Task: estimate the GGA-PBE result for rock-salt AgCl [Fm-3m].
Answer: volume 22.2 Å³ per atom
Experimentally, it has a volume of 21.33 Å³/atom (diffraction).

Q: What does MACE-MPA-0 (machine-learned potential) give for HfNb2TiC4 [C2/m]?
A: The volume is 11.4 Å³ per atom.

Task: estimate the MACE-MPA-0 (machine-learned potential) result for ordered Cd0.25Zn0.75O [Pm] (+2% uniaxial deformation along [010]).
Answer: volume 13.5 Å³ per atom

Q: What does PET-OMat-S (machine-learned potential) give for A-La2O3?
A: The volume is 16.6 Å³ per atom.
In the lab, La2O3 (Ia-3) shows a volume of 18.62 Å³/atom (diffraction).

Task: estimate the r²SCAN+rVV10 result for MnIn2F4 [I4/mmm].
Answer: volume 16.9 Å³ per atom

Q: What does GGA-PBE give for tetragonal MnCuAs ((001) in-plane biaxial strain of +1.5%)?
A: The volume is 14.8 Å³ per atom.

Q: What does SevenNet-0 (machine-learned potential) give for Ti2Sr2Sb2OF2 [I4/mmm]?
A: The volume is 20.0 Å³ per atom.

Task: estimate the PET-OMAD-S (machine-learned potential) result for MoB [I41/amd] (-1.2% biaxial strain in the (110) plane).
Answer: volume 10.0 Å³ per atom
Experiment gives unstrained MoB (I41/amd) a volume of 10.23 Å³/atom (diffraction).

Q: What does GGA-PBEsol give for Ga2InLuO6 [P-3m1]?
A: The volume is 11.6 Å³ per atom.

Q: What does GGA-PBEsol give for MgSnO2 [R-3m]?
A: The volume is 12.5 Å³ per atom.

Q: What does MACE-MPA-0 (machine-learned potential) give for fcc Y [Fm-3m]?
A: The volume is 32.4 Å³ per atom.
When Y (P63/mmc) is measured, the volume is 33.79 Å³/atom (diffraction).

Q: What does r²SCAN give for I2O5 [P21/c] ((010) in-plane biaxial strain of -3%)?
A: The volume is 15.1 Å³ per atom.

Q: What does r²SCAN give for Zn3CdMg2O6 [Pmmm] ((001) in-plane biaxial strain of -1.6%)?
A: The volume is 10.1 Å³ per atom.

Q: What does GGA-PBEsol give for Ni5PdCoFe7 [P4mm]?
A: The volume is 11.1 Å³ per atom.

Q: What does r²SCAN give for Ti4TaW3C4 [Cm]?
A: The volume is 12.8 Å³ per atom.

Q: What does GGA-PBE give for tetragonal InTe [I4/mcm]?
A: The volume is 33.4 Å³ per atom.
In the lab, InTe (Fm-3m) shows a volume of 29.22 Å³/atom (diffraction).

Q: What does GGA-PBEsol give for Al3In2As2Sb3 [Cm]?
A: The volume is 28.4 Å³ per atom.

Task: estimate the RPBE result for MgCu2 [Fd-3m] (at 15 GPa).
Answer: volume 13.3 Å³ per atom
As measured, MgCu2 (Fd-3m) at ambient pressure has a volume of 14.42 Å³/atom (diffraction).

Q: What does PET-OMat-S (machine-learned potential) give for CoAu3AgCd3 [P4mm] (-1.6% uniaxial strain along [001])?
A: The volume is 18.1 Å³ per atom.

Task: estimate the PET-OMAD-S (machine-learned potential) result for CaCl2-type CaBr2 [Pnnm].
Answer: volume 31.9 Å³ per atom
In the lab, it shows a volume of 32.74 Å³/atom (diffraction).

Q: What does r²SCAN give for delafossite CuInO2 [R-3m]?
A: The volume is 13.8 Å³ per atom.
Measurements on it find a volume of 13.60 Å³/atom (diffraction).

Q: What does GGA-PBE give for ordered GeS0.5Se0.5 [P4/mmm]?
A: The volume is 21.4 Å³ per atom.

Task: estimate the MS2 result for Ga3PAsSb [Cm].
Answer: volume 23.5 Å³ per atom

Q: What does r²SCAN give for MoSiC2 [Ima2]?
A: The volume is 11.6 Å³ per atom.